anhydrite (CaSO4), (001) surface, 10.5 Å thick film / r2SCAN+D3(BJ)-ATM / computed energy gap 6.3 eV
ordered Mg2Ge0.5Sn0.5O4 (space group #156), silver-on-magnesium substitution (site 2 of 2), substitution level 1/8 / LAK (remark: doubtful: it includes the strain energy of another functional's geometry) / substitution energy 6.1 eV
ordered Sc0.5Al0.5N (space group #164), gallium-on-aluminum substitution (site 1 of 2), substitution level 1/12 / GGA-PBEsol / substitution energy 2.3 eV
IrNbTa2 (space group #225), neutral iridium antisite on the niobium site, cell size N_atoms = 32 / r²SCAN / density of states N(E) averaged over approximately EF ± 0.4 eV 0.609 states/eV per atom
CdMnSe2 (space group R3m) / GGA-PBE / c44 12.57 GPa / highest spin moment of any atom 4.335 μ_B
HfTi2CN2 (space group #44), neutral carbon vacancy, relative to the pure elements, supercell of 30 atoms / GGA-PBEsol / defect formation enthalpy ΔHf 1.3 eV
Ta2O5 (space group #65) / PET-OMAD-S (machine-learned potential) / average volume per atom 14 Å^3/atom; vs expt.: Ta2O5 (Pmmm): volume = 12.73 Å³/atom (diffraction)
Cd6S3TeSe2 (space group #157) / HSE06 (remark: doubtful: it includes the strain energy of another functional's geometry) / Cd2SSe–Cd2STe mixing energy (P3m1 endmembers as reference) -0.480 meV per atom